DFT results

K$_3$Ca$_2$F$_7$ (space group I4/mmm) by DFT (PBEsol) => lowest photon energy hν with α ≥ 10 μm⁻¹ 7.511 eV, reflectance R at λ = 589 nm 3.491 %, n(589 nm) 1.460, extinction coefficient at 589 nm 0.000, n(193 nm) 1.632, extinction coefficient at 193 nm 0.062
SrAsH (space group R3m), -1.5% (0001) biaxial strain by B1WC => lowest photon energy hν with α ≥ 10 μm⁻¹ 2.611 eV, reflectance R at λ = 589 nm 22.57 %, n(589 nm) 2.810, extinction coefficient at 589 nm 0.000, n(193 nm) 2.372, extinction coefficient at 193 nm 1.414
BaGe$_3$Te$_4$ (space group Pm) by evGW0@r2SCAN => lowest photon energy hν with α ≥ 10 μm⁻¹ 1.574 eV, reflectance R at λ = 589 nm 43.35 %, n(589 nm) 4.311, extinction coefficient at 589 nm 1.495, n(193 nm) 1.204, extinction coefficient at 193 nm 2.022
ilmenite-type ZnGeO$_3$, (11$\bar{2}$0)-plane biaxial strain: -2.25%, cell clamped out of plane by DFT (r2SCAN) => lowest photon energy hν with α ≥ 10 μm⁻¹ 5.071 eV, reflectance R at λ = 589 nm 10.81 %, n(589 nm) 1.980, extinction coefficient at 589 nm 0.000, n(193 nm) 2.269, extinction coefficient at 193 nm 0.309
paratellurite (TeO$_2$) by SCAN => lowest photon energy hν with α ≥ 10 μm⁻¹ 3.755 eV, reflectance R at λ = 589 nm 16.79 %, n(589 nm) 2.389, extinction coefficient at 589 nm 0.000, n(193 nm) 1.897, extinction coefficient at 193 nm 1.398 [observed: refractive index 2.27 (at 633 nm)]
Hg3Zn2S5 (space group I-4m2) by DFT (r2SCAN) => lowest photon energy hν with α ≥ 10 μm⁻¹ 2.257 eV, reflectance R at λ = 589 nm 24.45 %, n(589 nm) 2.901, extinction coefficient at 589 nm 0.376, n(193 nm) 2.431, extinction coefficient at 193 nm 1.840
Sr$_3$Ga$_3$Si$_2$SbO$_{14}$ (space group P321) by hybrid DFT (HSE06) => lowest photon energy hν with α ≥ 10 μm⁻¹ 6.273 eV, reflectance R at λ = 589 nm 6.946 %, n(589 nm) 1.716, extinction coefficient at 589 nm 0.000, n(193 nm) 2.045, extinction coefficient at 193 nm 0.218
SbF$_3$ (space group Ama2) by rev-vdW-DF2 => lowest photon energy hν with α ≥ 10 μm⁻¹ 4.756 eV, reflectance R at λ = 589 nm 9.360 %, n(589 nm) 1.882, extinction coefficient at 589 nm 0.000, n(193 nm) 1.833, extinction coefficient at 193 nm 0.821 [observed: refractive index 1.629 (powder, at 589 nm, greatest principal value, grain immersion in white light)]
SnGeO2 (space group Pc), +1% biaxial strain in the (010) plane by hybrid DFT (HSE06) => lowest photon energy hν with α ≥ 10 μm⁻¹ 3.654 eV, reflectance R at λ = 589 nm 18.55 %, n(589 nm) 2.513, extinction coefficient at 589 nm 0.000, n(193 nm) 1.757, extinction coefficient at 193 nm 1.284
InSiTe$_3$ (space group P$\bar{3}$1m), +4.5% shear, axes [11$\bar{2}$0] and [1$\bar{1}$00] by DFT (r2SCAN) => lowest photon energy hν with α ≥ 10 μm⁻¹ 1.586 eV, reflectance R at λ = 589 nm 37.75 %, n(589 nm) 3.955, extinction coefficient at 589 nm 0.929, n(193 nm) 1.367, extinction coefficient at 193 nm 2.598
AlGaS$_2$Se (space group Cmc2$_1$) by rev-vdW-DF2 => lowest photon energy hν with α ≥ 10 μm⁻¹ 3.039 eV, reflectance R at λ = 589 nm 25.62 %, n(589 nm) 3.050, extinction coefficient at 589 nm 0.000, n(193 nm) 2.577, extinction coefficient at 193 nm 2.293
ordered Li$_4$Sn$_{0.5}$Ge$_{0.5}$O$_4$ (space group Amm2), +4.5% shear, axes [010] and [001] by DFT (PBEsol) => lowest photon energy hν with α ≥ 10 μm⁻¹ 3.919 eV, reflectance R at λ = 589 nm 9.565 %, n(589 nm) 1.895, extinction coefficient at 589 nm 0.000, n(193 nm) 2.138, extinction coefficient at 193 nm 0.497